DFT results

La$_{2}$MgMnO$_{6}$ [Fm$\bar{3}$m, No. 225]
functional: r2SCAN+U
volume: 11.5 Å³/atom

Sr$_{2}$EuPbO [P4/mmm, No. 123]
functional: r2SCAN+rVV10
calculated density: 6.88 g/cc
E$_{hull}$ (compound itself excluded from the hull): 21 meV atom⁻¹
cohesive energy: 4.14 eV atom⁻¹
DOS at the Fermi level: 0.04 per eV per atom

Ag2BaO2 [I41/amd]
functional: DFT-PBE
calculated density: 6.63 g/cc
E$_{hull}$ (compound itself excluded from the hull): 6 meV atom⁻¹
cohesive energy: 3.78 eV atom⁻¹

potassium iodide [Pm$\bar{3}$m, No. 221]
functional: DFT-PBE
volume: 40.9 Å³/atom
experiment: KI (Fm-3m): volume 43.78 Å³/atom (diffraction)

silver bismuth telluride [P3m1, No. 156]
functional: r2SCAN with spin-orbit coupling
r2SCAN VBM valley splitting: 51 meV

Zr$_{2}$W$_{3}$B$_{14}$ [P$\bar{6}$m2, No. 187]
functional: DFT-r2SCAN
calculated density: 8.60 g/cc
E$_{hull}$ (compound itself excluded from the hull): 72 meV atom⁻¹
cohesive energy: 6.88 eV atom⁻¹
DOS at the Fermi level: 0.17 per eV per atom

Li$_{10}$Cu$_{2}$BN$_{5}$ [R$\bar{3}$m, No. 166], compare: mixture
functional: DFT-PBEsol
volume V from the PBE functional revised for solids (PBEsol): 9.86 Å³/atom
PBEsol formation enthalpy ΔH$_{f}$ at 0 K: -0.495 eV atom⁻¹

MgCrSi2O6 [C2/c]
functional: r2SCAN+U+rVV10
magnetic moment: 0.00 μB per atom

LaGa2Al2 [I4/mmm]
functional: the RPA on formation and cohesion (on PBEsol's orbitals)
RPA formation energy: -0.52 eV atom⁻¹

Ti$_{3}$Rh$_{3}$As$_{2}$Te [Imm2, No. 44]
functional: DFT-r2SCAN
calculated density: 7.63 g/cc
cohesive energy: 5.13 eV atom⁻¹
DOS at the Fermi level: 0.574 per eV per atom

CsNi$_{8}$Bi$_{8}$ [P4/m, No. 83]
functional: r2SCAN+rVV10
remark: the magnetic order is undecided
magnetic moment: 0.00 μB per atom

Na$_{2}$BeGe$_{3}$ [Pmmn, No. 59]
functional: r2SCAN+rVV10
calculated density: 3.57 g/cc
cohesive energy: 3.14 eV atom⁻¹
DOS at the Fermi level: 0.04 per eV per atom

Cs2AgCuF6 [P42/mnm]
functional: DFT-r2SCAN
largest altermagnetic splitting between spin-up and spin-down bands: 0.37 eV
average AM spin splitting: 0.066 eV
E(lowest non-altermagnetic order) − E(lowest altermagnetic order): 8.4 meV per magnetic atom

Ag$_{3}$In(PO$_{4}$)$_{2}$ [C2/m, No. 12]
functional: DFT-r2SCAN
calculated density: 5.90 g/cc
E$_{hull}$ (compound itself excluded from the hull): 5 meV atom⁻¹
cohesive energy: 4.56 eV atom⁻¹

MgRu$_{2}$Sn [Fm$\bar{3}$m, No. 225]
functional: DFT-r2SCAN
formation energy per atom: -0.12 eV atom⁻¹

PdICl [Pc]
functional: DFT-HSE06
calculated direct gap E$_{g}$^dir: 1.69 eV

Na$_{4}$TaO$_{4}$Cl [C2/c, No. 15]
functional: DFT-PBE
calculated direct gap E$_{g}$^dir: 3.92 eV

La2Hf3N6 [I4/mmm]
functional: DFT-r2SCAN
formation energy per atom: -1.63 eV atom⁻¹

Ta$_{9}$C$_{3}$H$_{8}$ [P3m1, No. 156]
functional: DFT-r2SCAN
calculated density: 14.01 g/cc
cohesive energy: 5.98 eV atom⁻¹
DOS at the Fermi level: 0.38 per eV per atom

RbLaHf$_{2}$O$_{6}$ [P4/mmm, No. 123]
functional: r2SCAN+rVV10
calculated density: 8.10 g/cc
cohesive energy: 7.15 eV atom⁻¹

CuSe$_{6}$Cl$_{2}$ [P$\bar{1}$, No. 2]
functional: DFT-PBEsol
largest hopping integral in the frontier d bands: 0.043 eV
variation in orbital energy among the frontier d orbitals: 0.00 eV
W (frontier d band): 0.53 eV
effective lattice dimensionality set by the strong intersite hopping amplitudes: 3

Bi$_{4}$Co$_{3}$TcO$_{12}$ [Pmm2, No. 25]
functional: DFT-r2SCAN
formation energy per atom: -1.25 eV atom⁻¹

AgNiF3 [P63/mmc]
functional: DFT-PBE
maximum magnetic moment on an individual atom: 1.62 μB
spontaneous magnetization: 0.00 T
energy of the lowest non-ferromagnetic order relative to the ferromagnetic state: -2 meV per magnetic atom

MgSn [P4/mmm, No. 123]
functional: DFT-r2SCAN
formation energy per atom: -0.08 eV atom⁻¹

LiV$_{2}$O$_{5}$ [C2/m, No. 12]
functional: r2SCAN+U
calculated density: 3.09 g/cc
E$_{hull}$ (compound itself excluded from the hull): 166 meV atom⁻¹

lithium nickel oxide [Pmmn, No. 59], double counting: following, kelvin: 600
functional: PBEsol+DMFT at 600 K
magnetic-ion contribution to the states at the poorer edge of that gap: 0.0 %

PrDyRh$_{2}$ [Fm$\bar{3}$m, No. 225]
functional: DFT-PBE
formation energy per atom: -0.68 eV atom⁻¹

Ba$_{2}$LaNbO$_{6}$ [C2/m, No. 12]
functional: r2SCANh
formation energy per atom: -3.31 eV atom⁻¹

Sr2CrSbO6 [Fm-3m]
functional: r2SCAN+U
magnetic moment: 0.00 μB per atom

NaSrBr3 [R-3]
functional: DFT-HSE06
calculated direct gap E$_{g}$^dir: 5.68 eV

TcO(SO$_{4}$) [Cmc2$_{1}$, No. 36]
functional: DFT-r2SCAN
magnetic moment: 0.00 μB per atom

lanthanum aluminum germanide [I4$_{1}$md, No. 109]
functional: DFT-r2SCAN
shear modulus: 53 GPa
elastic modulus (E): 130 GPa